Computed values

crystal & space group & expt. & method & volume [Å³ per atom] \\
\hline
scandium tantalate & I41/a & - & PBE & 11.2 \\
lithium metagermanate & Cmc21 & volume 10.66 Å³/atom (diffraction) & PBEsol & 10.6 \\
HfSeS & P21/m & - & r2SCAN+rVV10 & 24.0 \\
Ga9La4Ge & Amm2 & - & r²SCAN & 22.3 \\